DFT results

- 4H-Ag in P63/mmc, started as P63/mmc: WC (remark: doubtful) ⟨v$_{F}$⟩ 13.62 10⁵ m/s
- CdO$_{6}$Si$_{2}$Zn in R3, No. 146, uniaxially strained by -3% along [1$\bar{1}$00]: DFT (PBEsol) E(ε) − E(0) 8.123 meV atom⁻¹, stress along the uniaxial loading direction (positive for tension) -8.730 GPa
- CsF$_{2}$I in R$\bar{3}$m, No. 166: SevenNet-0 (machine-learned potential) single-crystal elastic constant C11 12.88 GPa, single-crystal elastic constant C12 8.02 GPa, single-crystal elastic constant C13 6.01 GPa, single-crystal elastic constant C33 43.70 GPa, single-crystal elastic constant C44 -0.68 GPa
- CdHgTe$_{2}$ in P3m1, No. 156, 4 GPa: r2SCAN meta-GGA V/N 32.7 Å³ per atom
- NiRu in P4/mmm, No. 123, under uniaxial strain of +3% in the [100] direction, other dimensions fixed: r2SCAN meta-GGA density of electronic states g(E) within roughly 0.2 eV on either side of the Fermi level 1.270 states/eV per atom, ⟨v$_{F}$⟩ 4.003 10⁵ m/s, E(ε) − E(0) 12.61 meV atom⁻¹, stress along the uniaxial loading direction (positive for tension) 10.78 GPa
- NiO in P4$_{2}$/mmc, No. 131, uniaxially strained by +2% along [100]: rigid-ion Morse (force field) E(ε) − E(0) 3.744 meV atom⁻¹, stress along the uniaxial loading direction (positive for tension) 4.988 GPa
- InN$_{2}$Sc in P2/m, No. 10: DFT (PBEsol) average electron effective mass 0.46 m_e
- CoFe$_{8}$Ge$_{2}$Y in I4$_{1}$/amd, No. 141: DFT (PBE) formation energy from the elements -0.12 eV/atom
- HfSe$_{4}$Zr, nanosheet, ε$_{xx}$ = +3%, other strain components zero, x ∥ shortest lattice vector: rVV10 calculated smallest valence-to-conduction band gap at the same k-point 0.482 eV
- tetragonal LaC2 in I4/mmm: PBE+D3(BJ) density of electronic states g(E) within roughly 0.2 eV on either side of the Fermi level 0.300 states/eV per atom, ⟨v$_{F}$⟩ 8.367 10⁵ m/s, modulus of rigidity (Hill average) 34.88 GPa, Young's modulus (Voigt–Reuss–Hill average) 93.81 GPa, single-crystal elastic constant C11 141.8 GPa, single-crystal elastic constant C12 88.66 GPa
- CuO$_{2}$Zn in P3m1, No. 156, [1$\bar{1}$00]–[0001] shear strain: +2.25%: r2SCAN meta-GGA mean nearest-neighbor separation 1.943 Å, shortest Zn nearest-neighbour distance 1.941 Å, longest Zn–neighbour distance in the first coordination sphere 2.008 Å
- NaCl-type AgI: PET-OMAD-S (machine-learned potential) V/N 26.8 Å³ per atom; vs observed: AgI (P6mm): volume = 34.45 Å³/atom (diffraction)
- MoS$_{4}$W in Pm, No. 6, -0.5% isotropic strain within the (001) plane: PBE+D3(BJ) (remark: without LO-TO splitting) top zone-centre optical mode 454 cm-1
- CaFCl in P4/nmm, +1.5% biaxial strain in the (001) plane: MACE-MPA-0 (machine-learned potential) V/N 17.6 Å³ per atom; vs observed: unstrained CaFCl (P4/nmm): volume = 17.23 Å³/atom (diffraction)
- CoMn in P$\bar{6}$m2, No. 187: SevenNet-l3i5 (machine-learned potential) V/N 10.3 Å³ per atom
- In2GaAlSe6 in R3, -0.5% uniaxial strain along [11-20]: DFT (PBE) (remark: doubtful: the k-mesh, or the interpolation on it, may be too coarse) density of electronic states g(E) within roughly 0.2 eV on either side of the Fermi level 0.018 states/eV per atom
- rock-salt SrS in Fm-3m: DFT (PBEsol) V/N 26.6 Å³ per atom; vs observed: volume = 27.26 Å³/atom (diffraction)
- MoNbS$_{4}$, nanosheet: DFT (PBE) work function φ 6.01 eV
- CrLuO$_{3}$ in Pnma, No. 62, 9 GPa: DFT (PBEsol) (remark: not the ground state) V/N 10.1 Å³ per atom
- rutile O$_{2}$Ti: DFT (PBEsol) V/N 10.4 Å³ per atom; vs observed: volume = 10.40 Å³/atom (diffraction)
- Ba$_{3}$O$_{9}$Ti$_{2}$Zr in Cmmm, No. 65, uniaxially strained by +0.8% along [100]: PW91 (remark: doubtful) hole effective mass m$_{h}$* harmonically averaged over directions 1.319 m_e
- Cr$_{2}$HgS$_{4}$ in Fd$\bar{3}$m, No. 227: LAK net magnetization 0.86 Bohr magnetons per atom; vs observed: saturation moment per atom = 0.764 μB (spinel)
- AuCoMg in Amm2, No. 38, 2.5 GPa: DFT (PBE) V/N 15.4 Å³ per atom
- In$_{2}$S$_{2}$Te in I4/mmm, No. 139: WC density of electronic states g(E) within roughly 0.2 eV on either side of the Fermi level 0.845 states/eV per atom
- CdO$_{2}$Pb in P4mm, No. 99: r²SCAN+rVV10 (remark: doubtful: the cell is unstable against strain in DFT) single-crystal elastic constant C11 75.56 GPa, single-crystal elastic constant C12 103.3 GPa, single-crystal elastic constant C13 22.94 GPa, single-crystal elastic constant C33 28.79 GPa, single-crystal elastic constant C44 8.46 GPa
- Sn5Ge in Cm, +2.4% biaxial strain in the (010) plane: DFT (PBE) V/N 36.0 Å³ per atom
- CdF$_{2}$, nanosheet: PW91 valence band maximum below the vacuum level 8.92 eV
- Hf$_{3}$S$_{10}$Zr$_{2}$, nanosheet: RPBE hole effective mass m$_{h}$* harmonically averaged over directions 0.263 m_e
- CdSSeZn in P3m1, No. 156, -3% isotropic strain within the (0001) plane: HSE06@PBE calculated bandgap 1.13 eV; vs observed: Cd0.5Zn0.5S0.5Se0.5 (wurtzite, P63mc): band gap = 2.45 eV (film, 300 K, optical transmission)
- AsGa$_{3}$InP$_{3}$ in Cm, No. 8, -1% isotropic strain within the (001) plane: GFN1-xTB (tight binding) E(ε) − E(0) 1.679 meV atom⁻¹, mean biaxial stress (tension positive) -1.172 GPa
- MnZn in Pm$\bar{3}$m, No. 221: DFT (PBE) (remark: doubtful) ⟨v$_{F}$⟩ 3.517 10⁵ m/s
- HfSSe, nanosheet: DFT (PBE) mean 2D Young's modulus 72.25 N/m